First-principles data

lead hafnate in R3m, at a pressure of 5 GPa | MS-B86bl | cell volume per atom: 14.0 Å3/atom [experiment: PbHfO3 (Pbam) at ambient pressure: volume 14.10 Å³/atom (100 K, diffraction)]
HfPtSe$_3$Te in P3m1, +1.5% (0001) biaxial strain | r²SCAN+D3(BJ) | (0001) out-of-plane strain: -1.385 %
molybdenum diboride in Pmmn | HSE06 (remark: without LO-TO splitting) | ω$_{max}$(Γ): 775 cm^-1
TiIr$_2$ in Cmmm | vdW-DF-C09 | density of states within about 0.2 eV of the Fermi energy: 0.610 states/eV per atom
zinc tungstate in I4$_1$/a | PET-OMat-S (machine-learned potential) (remark: without LO-TO splitting) | ω$_{max}$(Γ): 829 cm^-1 [experiment: ZnWO4 (wolframite, monoclinic, P2/c): highest zone-centre phonon 908 cm⁻¹ (powder, 300 K, Raman scattering)]
GeAs$_4$STe$_6$ in P$\bar{3}$m1 | r²SCAN+rVV10 | cell length a: 4.013 Å | lattice constant c: 23.04 Å | ρ$_{calc}$: 6.048 g/cc | avg. NN distance r$_{NN}$: 2.824 Å
LuCuO$_2$ in P6$_3$/mmc, -1% (10$\bar{1}$0) biaxial strain | SevenNet-l3i5 (machine-learned potential) | cell volume per atom: 14.4 Å3/atom
TiMo$_4$ in R$\bar{3}$m | HSE06 | cell volume per atom: 15.4 Å3/atom
MgLu2Al7 in P-4m2 | r2SCAN | ρ$_{calc}$: 4.730 g/cc | avg. NN distance r$_{NN}$: 2.668 Å | cell length a: 4.125 Å | lattice constant c: 11.62 Å | average Lu-site bond length (16 nearest neighbors): 3.365 Å
ordered Ga$_{0.5}$Al$_{0.5}$N in P4/mmm, [100] axis strained uniaxially by -3% | r2SCAN | lattice constant c: 4.203 Å | ρ$_{calc}$: 5.960 g/cc | avg. NN distance r$_{NN}$: 2.034 Å | minimum first-shell distance around Ga: 2.034 Å | first-shell Ga bond distance (max.): 2.101 Å | mean transverse normal strain: 0.611 %
silica in P$\bar{3}$m1 | r²SCAN+D3(BJ) | lowest zone-center optical phonon frequency (negative if imaginary): 568.4 cm^-1
SrMn$_2$Sn$_2$ in I4/mmm | r2SCAN | cell volume per atom: 25.0 Å3/atom
Ag2CdSiO4 in I-42m | SevenNet-0 (machine-learned potential) | lowest zone-center optical phonon frequency (negative if imaginary): 28.34 cm^-1
Ag$_2$Cu$_3$Zn in P4/mmm | r2SCAN (remark: without LO-TO splitting) | ω$_{max}$(Γ): 214 cm^-1
Zn$_3$Hg$_3$SeTe$_5$ in Pmm2 | r²SCAN+D4 | cell volume per atom: 30.4 Å3/atom
Ba$_2$CaB$_2$S$_6$ in C2/m | PBEsol | θ$_D$^el: 262.4 K
TlHBr in Immm | AFQMC | cohesive energy (E$_{coh}$): 2.631 eV atom⁻¹
Na$_2$AlGaSe$_4$ in I$\bar{4}$ | r2SCAN | ρ$_{calc}$: 3.624 g/cc | avg. NN distance r$_{NN}$: 2.518 Å | cell length a: 6.621 Å | lattice constant c: 9.584 Å | mean nearest-neighbour (NN) distance of aluminum for a coordination number of 4: 2.389 Å | mean nearest-neighbour (NN) distance of gallium for a coordination number of 4: 2.411 Å
Sc$_3$Ru$_2$Al in P4/mmm | r2SCAN | resistivity ρ at 300 K: 10.2 μΩ cm
BaPb$_4$SnS$_6$ in C2/m | PET-MAD-S 1.6 (machine-learned potential) | formation energy: -0.95 eV atom⁻¹
ordered Na$_{0.75}$Li$_{0.25}$Cl in Imm2 | PBEsol | average ε$_∞$: 2.311 | n$_∞$ (orientational average): 1.520
VAl in R$\bar{3}$m | r²SCAN-L | calculated E$_{gap}$: 0.00 eV
RbTaSI$_4$ in C2 | PET-OMat-S+D3(BJ) (machine-learned potential) | Hill shear modulus: 9.85 GPa | Hill-averaged Young's modulus: 23.69 GPa | ν (Hill average): 0.202 | speed of sound (longitudinal, polycrystalline): 2.243 km s⁻¹ | transverse wave speed c$_T$ in a polycrystalline solid: 1.370 km s⁻¹ | θ$_D$^el: 135.9 K
NaScAg$_2$Cl$_6$ in R3, +1.5% (0001) biaxial strain | LDA | strain energy E$_s$: 1.433 meV atom⁻¹ | average of the two in-plane principal stresses (tension taken as positive): 0.711 GPa
In$_2$GaAl$_2$Sb$_5$ in I$\bar{4}$m2 | r2SCAN (remark: without LO-TO splitting) | ω$_{max}$(Γ): 326 cm^-1
MnCo in Pm-3m, +1.2% biaxial strain in the (110) plane | MACE-MPA-0 (machine-learned potential) | strain energy E$_s$: 3.932 meV atom⁻¹ | average of the two in-plane principal stresses (tension taken as positive): 4.297 GPa
BaGeN in R$\bar{3}$m | vdW-DF2 | density of states within about 0.2 eV of the Fermi energy: 1.214 states/eV per atom
MgLaScZrO in Pmmm | MACE-MPA-0 (machine-learned potential) (remark: doubtful: the cell and its end members may not have kept one structure) | mixing enthalpy with respect to P4/mmm MgSc$_2$ZrO and P4/mmm MgLa$_2$ZrO: 40.28 meV atom⁻¹
AgZnGaAl$_2$ in I4mm | HSE06 | calculated E$_{gap}$: 0.00 eV
TaCuGe2 in P4/mmm | r2SCAN | formation energy: 0.13 eV atom⁻¹
NaLi2P in Fm-3m | PET-OMat-S (machine-learned potential) | bulk modulus: 39 GPa
Ge$_4$SnSSe$_4$ in R3m, [1$\bar{1}$00] axis strained uniaxially by +2.25% | r²SCAN+rVV10 | calculated minimum direct band gap: 0.339 eV